First-principles data

Task: estimate the HSE06 result for Ca$_2$Ge$_7$O$_{16}$ (P$\bar{4}$b2, No. 117).
Answer: computed band gap 5.08 eV
Experimentally, Ca2Ge7O16 (P-4b2) has an optical gap of 5.5 eV (powder, diffuse reflectance).

Task: estimate the G0W0 with spin-orbit coupling result for TeOF$_2$ (P2$_1$, No. 4).
Answer: computed band gap 6.74 eV

Task: estimate the r²SCAN result for Ga$_2$Si$_2$O$_7$ (P2$_1$/c, No. 14).
Answer: volume 10.9 Å³ per atom

Task: estimate the r²SCANh result for MoCd$_7$Sn$_8$Sb$_8$As$_8$ (P1, No. 1).
Answer: computed band gap 0.29 eV

Q: What does r²SCAN give for BaHfSi3O9 (P-6c2)?
A: The volume is 14.2 Å³ per atom.
Experimentally, it has a volume of 14.20 Å³/atom (diffraction).

Task: estimate the r²SCAN result for MgZr$_2$In$_3$ (Cmmm, No. 65).
Answer: volume 21.8 Å³ per atom

Q: What does r²SCAN give for BaNb$_5$O$_8$ (P4/m, No. 83)?
A: The elongation of the equilibrium shape is 1.41, the flatness of the equilibrium shape is 1, the share of the equilibrium shape on its main form of face is 50 %, the mean surface energy of the equilibrium shape is 1.27 J/m², the formation energy of a 5 nm particle is -2.582 eV per atom and the sphericity of the equilibrium shape is 0.90.

Q: What does the study of a defect (r²SCAN, against HSE06's band edges, with one trapped carrier's self-interaction removed) give for Ni in an interstitial position (Ni$_{i}$) in LuBiO$_4$ (P4/nbm, No. 125)?
A: The defect's formation energy in mid-gap, under the growth that favours it is -0.57 eV and the interstitial's formation energy in mid-gap, from its element is -3.14 eV.

Q: What does r²SCAN give for mackinawite (FeS) (P4/nmm) (no spin)?
A: The volume is 16.6 Å³ per atom.
As measured, FeS (P4/nmm) has a volume of 17.03 Å³/atom (298 K, diffraction).

Task: estimate the r²SCAN result for a Mg$_2$Zr(0 0 1) slab (I4/mmm, No. 139).
Answer: work function 3.08 eV

Task: estimate the r²SCAN+U result for BaV$_{10}$O$_{17}$ (C2/c, No. 15).
Answer: volume 10.8 Å³ per atom

Q: What does r²SCAN give for Sr2HgS3 (Fdd2)?
A: The density-of-states mass of the electrons is 0.30 mₑ, the density-of-states mass of the holes is 4.05 mₑ, the electrons' least distance to the next band, among the states near their edge is 0.36 eV, the electron mass in the lightest direction is 0.21 mₑ, the electron mass in the heaviest direction is 0.43 mₑ and the distance from the electrons' edge to the other spin's is 0.00 eV.

Q: What does r²SCAN give for In2V2O7 (C2/m)?
A: The capacity on filling it with Li is 117 mAh/g.

Q: What does BEEF-vdW give for N in an interstitial position (N$_{i}$) in Ti$_6$Ni$_7$Ga$_{16}$ (Fm$\bar{3}$m, No. 225) (remark: in a cell of 29 atoms)?
A: The binding energy of one added N atom is 2.53 eV and the volume that one added N atom takes up is -4.3 Å³.

Task: estimate the r²SCAN result for the (132) surface of Zr3SiN (Cmcm).
Answer: surface energy 2.13 J/m²

Task: estimate the r²SCAN, from the Fermi surface result for Mn3Al5 (I4/mmm).
Answer: mean plasma frequency 3.49 eV

Q: What does r²SCAN+rVV10 give for a neutral Te vacancy in Bi2MgTe4 (R-3m)?
A: The change of the net moment by a vacancy is 0.00 μB.

Q: What does r²SCAN+rVV10 give for BiTh$_3$Te$_2$ (P4/mmm, No. 123)?
A: The magnetic moment is 0.00 μB per atom.

Q: What does r²SCAN+U give for Y$_{16}$Mo$_{15}$SbO$_{48}$ (P$\bar{1}$, No. 2)?
A: The magnetic moment is 0.04 μB per atom.

Q: What does r²SCAN+rVV10 give for a Cd$_3$Bi$_4$As$_2$(0 1 0) slab (P$\bar{1}$, No. 2)?
A: The surface energy is 0.43 J/m².

Task: estimate the r²SCAN+rVV10 result for Ti$_3$AlB$_4$ (Pmmm, No. 47).
Answer: density 4.35 g/cm³, energy above competing phases 38 meV/atom, cohesive energy 6.38 eV/atom and states at Fermi level 0.35 per eV per atom

Q: What does G0W0 from r²SCAN (with r²SCAN's spin-orbit coupling added) give for Ba8As5Cl (I-4)?
A: The computed least direct gap by G0W0 with spin-orbit coupling is 1.87 eV and the computed excess of the least direct gap over the band gap by G0W0 with spin-orbit coupling is 0.00 eV.

Task: estimate the r²SCAN result for TlAlSe$_2$ (I4/mcm, No. 140).
Answer: density 6.07 g/cm³, energy above competing phases 9 meV/atom and cohesive energy 3.57 eV/atom

Q: What does r²SCAN+D4 give for a zirconium tritelluride(0 0 1) slab (P2$_1$/m, No. 11)?
A: The work function is 4.97 eV.